Calculated properties

formula  symmetry  case  method  remark  result  experimental value
B6As5Sb  Cm  -  r2SCAN  -  volume 14.4 Å³ per atom  -
ScPt2Ga  P4/mmm  -  MACE-MPA-0 (machine-learned potential)  -  elastic constant C44 39.10 GPa; Poisson's ratio (Hill average) 0.356; longitudinal speed of sound in a polycrystal 3.941 km/s; transverse speed of sound in a polycrystal 1.864 km/s; elastic Debye temperature 245.6 K  -
VRe  P21/m  -  RPA@r2SCAN  -  energy of formation -0.30 eV per atom  -
LuCu2O4  I41/a  -  PBEsol  -  net moment 0.12 μB per atom  -
Pd4Ni5  I4/m  -  r2SCAN  -  computed band gap 0.00 eV  -
PbZnTe2  R3m  -2% biaxial strain in the (0001) plane  SG4  -  hole mass (harmonic mean over directions) 0.393 m_e  -
CoRuCu10  Cm  Imm2 order  PET-OMat-S (machine-learned potential)  -  energy relative to the Cm order -7.847 meV/atom  -
Ti2NiAl3  R-3m  -  PBEsol  -  computed band gap 0.00 eV  -
Mg3Cu3P4  P-43m  -  LDA  -  energy of formation -0.23 eV per atom  -
TaMnIr2  Pmmm  -0.75% biaxial strain in the (001) plane  r2SCAN  not the ground state  net moment 0.10 μB per atom  -
PbZrP2O8  C2/m  -  PBEsol  doubtful  hole mass (harmonic mean over directions) 1.360 m_e  -
GeSi7C2  R3m  -1% biaxial strain in the (11-20) plane  GFN1-xTB (tight binding)  -  density of states within about 0.2 eV of the Fermi level 0.073 states/eV per atom  -
Co8Fe4AlSi3  Pm-3m  -  SevenNet-0 (machine-learned potential)  -  lowest optical phonon at the zone centre (negative if imaginary) 57.19 cm⁻¹  -
CO2 (carbon dioxide)  Pbcn  -  MGGAC  -  computed smallest direct gap 7.889 eV  -
BaAgIn6  P4/mmm  -  SOGGA  -  volume 26.4 Å³ per atom  -
PdNb2Se6  -  nanosheet, on the lattice of PdNb2S6  PBEsol  -  work function 5.04 eV  -
MnGe4Te5  I4  -  PBEsol  not the ground state  density 6.486 g/cm³; mean distance to the nearest neighbour 2.844 Å; lattice constant a 9.260 Å; lattice constant c 5.872 Å; mean distance from the Te site to its 6 nearest neighbours 2.933 Å  -
C12H9NOS2  P21/c  at 2 GPa  r2SCAN  -  hole mass (harmonic mean over directions) 1.460 m_e  -
C28H20F4N6  P21/m  -  rVV10  doubtful  lattice constant a 6.614 Å; lattice constant c 8.214 Å; shortest distance from F to its first shell of neighbours 1.361 Å; longest distance from F to its first shell of neighbours 1.361 Å  a = 6.669, b = 22.884, c = 8.37 Å (single crystal, 300 K, single-crystal X-ray diffraction, on the paper's own axes)
VAu2  Cmcm  -4.5% uniaxial strain along [100]  HSE06  doubtful  net moment 0.00 μB per atom  -
Ag9InSn2  P-6m2  +1.5% biaxial strain in the (0001) plane  r2SCAN  -  density of states within about 0.4 eV of the Fermi level 0.293 states/eV per atom; mean in-plane stress, positive in tension 1.820 GPa  -
Sr2ZrAu3Sb4  P-4m2  on the lattice of Sr2ZrPd3Sb4  PBEsol  -  density of states within about 0.2 eV of the Fermi level 0.484 states/eV per atom; shear modulus (Hill average) 15.46 GPa; Young's modulus (Hill average) 44.13 GPa; elastic constant C11 105.0 GPa; elastic constant C12 93.70 GPa; elastic constant C13 97.55 GPa  -
cubic Mn3Ga  Fm-3m  -  r2SCAN  -  density of states within about 0.2 eV of the Fermi level 0.591 states/eV per atom; mean Fermi velocity 4.002 10⁵ m/s; spin polarisation near the Fermi level -8.99 %; largest spin moment on one atom 3.877 μB  Mn3Ga (D0_22, I4/mmm): ordered moment 3.29 μB (for Mn, 2b site, total magnitude, tilted 21 deg from c-axis, neutron diffraction)
NbWSe5  P21/m  +1.6% biaxial strain in the (100) plane  rev-vdW-DF2  -  computed band gap 0.00 eV  -